Computed values

Within PBEsol+U, UPTe (P4/nmm) is found to have a net moment of 0.7 μB per atom. Experiment gives UPTe (I4/mmm) a saturation moment per atom of 0.4567 μB (5 K, spontaneous moment from easy-axis magnetisation).
Within LDA, NiCo2 (Fd-3m) is found to have a net moment of 1.3 μB per atom.
V5MnFe4 (P4/mmm) (ε_biax = +3% in the (001) plane, all other strains zero) was studied in r²SCAN (remark: doubtful), where its net moment equals 0.3 μB per atom.
Within r²SCAN, cubic perovskite KNiF3 is found to have a net moment of 0.0 μB per atom.
MoSnTe4 (Cmc21) was studied in rev-vdW-DF2, where its net moment equals 0.1 μB per atom.
Within LMBJ, MnF2 (P4/nbm) is found to have a net moment of 0.0 μB per atom.
Mo2Ni3Au3 (Pmmn) (with the lattice vectors of Mo2Pd3Au3) was studied in r²SCAN, where its net moment equals 0.4 μB per atom.
Ca2NdRuO6 (Fm-3m) was studied in r²SCAN (remark: doubtful: the cell isn't fully relaxed), where its net moment equals 0.3 μB per atom.
Within PBEsol, La3Co7Pd2 (R-3m) (on the lattice of La3Ir7Pd2) is found to have a net moment of 0.7 μB per atom.
Within r2SCAN+D3(BJ), W3VS7Te (P3m1) ((10-10)-layered antiferromagnetic order) is found to have a net moment of 0.0 μB per atom.
Sr3RuO6 (C2/m) (-1.5% uniaxial strain along [100]) was studied in r²SCAN, where its net moment equals 0.2 μB per atom.
Within LDA+U, RbFeF6 (R-3m) (spins 120° spiral) is found to have a net moment of 0.0 μB per atom.
Within MS-PBEl, Mg3HfTi2Ag6 (Cmmm) (ε_[100] = -2%, uniaxial) is found to have a net moment of 0.3 μB per atom.
FeTaNbO6 (Cm) (up-up-down magnetic order) was studied in PBEsol, where its net moment equals 0.1 μB per atom.
Within PBEsol, BaCo2Si (P63/mmc) is found to have a net moment of 0.4 μB per atom.
Within mBEEF, MgV2Se4 (Fd-3m) is found to have a net moment of 0.6 μB per atom.
Within PBEsol, Pd7Ni3 (C2/m) is found to have a net moment of 0.4 μB per atom.
Within r²SCAN, Mo7Ni (Im-3m) (with the lattice vectors of Ta7Ni) is found to have a net moment of 0.0 μB per atom.
diaboleite (H4Pb2CuO4Cl2) was studied in PBEsol+U, where its net moment equals 0.1 μB per atom.
MgV2O5 (Cmcm) (+2.4% uniaxial strain along [001]) was studied in vdW-DF-cx, where its net moment equals 0.2 μB per atom.
Within LDA, VPtS4 (Cm) (parallel spin alignment) is found to have a net moment of 0.1 μB per atom.
Rb4NiMn2O6 (C2/m) was studied in PBE+U, where its net moment equals 0.0 μB per atom.
Within rVV10, V2ReS4Se2 (P3m1) is found to have a net moment of 0.2 μB per atom.
Within LDA, A15 Fe is found to have a net moment of 2.1 μB per atom. In the lab, Fe (bcc, Im-3m) shows a saturation moment per atom of 2.2 μB (0 K).
C14H24CoN2O15As4 (C2/c) (with the lattice vectors of C14H24CoN2O15P4) was studied in rVV10, where its net moment equals 0.1 μB per atom.
RhCo3Ni2Ga6 (I4/mmm) (biaxially strained by +3% in the (110) plane) was studied in HSE06, where its net moment equals 0.4 μB per atom.
Within LDA, Co7Al (Fm-3m) is found to have a net moment of 1.1 μB per atom.